Task: estimate the HSE06+D3 result for RhPCl2 (space group No. 156).
Answer: average volume per atom 20 A^3/atom

Q: What does MEAM (force field) give for the Mn-Fe compound Mn3Fe (space group No. 139)?
A: The average volume per atom is 12 A^3/atom.

Q: What does PET-OMat-S (machine-learned potential) give for the Ti-Co compound TiCo (space group No. 63)?
A: The average volume per atom is 13 A^3/atom.

Q: What does rev-vdW-DF2 give for gamma-H4NBr (space group No. 129)?
A: The average volume per atom is 11 A^3/atom.
When H4NBr (P4/nmm) is measured, the volume is 11.70 Å³/atom (diffraction).